Computed values

Q: What does PBE give for Cd2MgO4Sn [Pmm2, no. 25]?
A: The electron band mass is 0.64 m_0.

Q: What does vdW-DF-C09 give for Br2Ni [R-3m, no. 166] (remark: doubtful)?
A: The electron band mass is 1.13 m_0.

Q: What does AM05 give for BiLi2O6V [R3, no. 146] (remark: doubtful)?
A: The electron band mass is 0.58 m_0.

Task: estimate the LDA result for an isolated sheet of Al5InSe3Te3 (under an in-plane biaxial strain of +2%).
Answer: electron band mass 0.25 m_0

Q: What does PBEsol give for ordered PbHf0.5Zr0.5O3 [I4mm, no. 107] ((110)-plane biaxial strain: +2%)?
A: The electron band mass is 0.33 m_0.

Q: What does PBE give for GaInO4Zn [R3m, no. 160]?
A: The electron band mass is 0.18 m_0.
When GaInO4Zn (amorphous) is measured, the electron mass is 0.34 m_e.

Q: What does MS2 give for anti-CdCl2-type Cs2O [R-3m, no. 166] ((0001)-plane biaxial strain: -3.6%)?
A: The electron band mass is 0.41 m_0.

Task: estimate the r²SCAN result for Al2BiLaO6 [R32, no. 155].
Answer: electron band mass 0.34 m_0

Q: What does rVV10 give for ordered W0.5Mo0.5Te0.5Se1.5 [P1, no. 1] (remark: doubtful: it relaxed to a cell whose proportions differ from the given one's by over 8%)?
A: The electron band mass is 0.58 m_0.

Q: What does PBE give for BaLi2Se4Sn [I-42m, no. 121]?
A: The electron band mass is 0.46 m_0.

Task: estimate the LDA result for Cl2CsIn [Cmcm, no. 63] (at the lattice parameters of CsNaCl2).
Answer: electron band mass 0.70 m_0

Task: estimate the PBEsol result for Cu2GaO4Sc [P-3m1, no. 164].
Answer: electron band mass 0.49 m_0

Q: What does PW91 give for tetragonal OSZr [P4/nmm, no. 129] (uniaxially strained by +3% along [110])?
A: The electron band mass is 0.43 m_0.

Q: What does PBEsol give for ordered Mg0.5Zn0.5O [Pmn21, no. 31] ((001)-plane biaxial strain: -1%)?
A: The electron band mass is 0.27 m_0.

Q: What does PBEsol give for rock-salt NaBr [Fm-3m] (at 1.5 GPa)?
A: The electron band mass is 0.30 m_0.

Task: estimate the PBE result for NaNO2 [Imm2] (-0.8% uniaxial strain along [010]).
Answer: electron band mass 3.22 m_0

Task: estimate the mBJ result for AgCs3O [P63/mmc, no. 194] ((10-10)-plane biaxial strain: -1%) (remark: doubtful).
Answer: electron band mass 0.59 m_0

Q: What does SCAN give for Hf2O8SiZr [P2, no. 3] (at the lattice parameters of Hf2ZrTiO8)?
A: The electron band mass is 1.05 m_0.

Task: estimate the PBE result for AlGaO3 [Cm, no. 8].
Answer: electron band mass 0.31 m_0

Q: What does PBE give for ordered Sn0.5Si0.5O2 [F222, no. 22] (-3% (001) biaxial strain, out-of-plane dimension fixed)?
A: The electron band mass is 0.60 m_0.

Task: estimate the r²SCAN+D4 result for CuInSe2 [P63/mmc, no. 194].
Answer: electron band mass 0.15 m_0
In experiments on CuInSe2 (chalcopyrite, I-42d), the electron mass is 0.09 m_e.

Q: What does PBE+D3(BJ) give for CdFH3Hg [Amm2, no. 38]?
A: The electron band mass is 0.32 m_0.

Q: What does rVV10 give for BiClTe [P63mc, no. 186] (uniaxially strained by +1.5% along [0001])?
A: The electron band mass is 0.19 m_0.
When BiClTe (P63mc) is measured, the electron mass is 0.191 m_e (doped, in the basal plane, Shubnikov-de Haas oscillations).

Task: estimate the optB88-vdW result for GeSi13 [R3m, no. 160] ((0001)-plane biaxial strain: -2%).
Answer: electron band mass 0.27 m_0

Q: What does RPBE give for GaInO3 [R32, no. 155] ((0001)-plane biaxial strain: +2.4%)?
A: The electron band mass is 0.12 m_0.

Q: What does PBE give for Li2O6PTa [R-3, no. 148]?
A: The electron band mass is 1.16 m_0.

Q: What does r²SCAN+D3(BJ) give for TeI2 [P42/mnm] (on the lattice of SeI2)?
A: The electron band mass is 0.32 m_0.

Q: What does PBE+rVV10L give for ordered MoSSe0.5Te0.5 [P3m1, no. 156] (+1% (0001) biaxial strain, out-of-plane dimension fixed)?
A: The electron band mass is 0.69 m_0.

Q: What does r²SCAN give for vacancy-ordered double perovskite Cs2PdBr6 [Fm-3m]?
A: The electron band mass is 0.61 m_0.

Q: What does PBE+D3(BJ) give for an isolated sheet of I2SSb2Se (under an in-plane biaxial strain of +1.5%)?
A: The electron band mass is 0.44 m_0.

Q: What does rSCAN give for ordered Mg0.5Cd0.5Ga2O4 [F-43m, no. 216]?
A: The electron band mass is 0.25 m_0.

Task: estimate the PBEsol result for beta-Ge3N4 [P63/m] (+1.2% biaxial strain in the (0001) plane).
Answer: electron band mass 0.23 m_0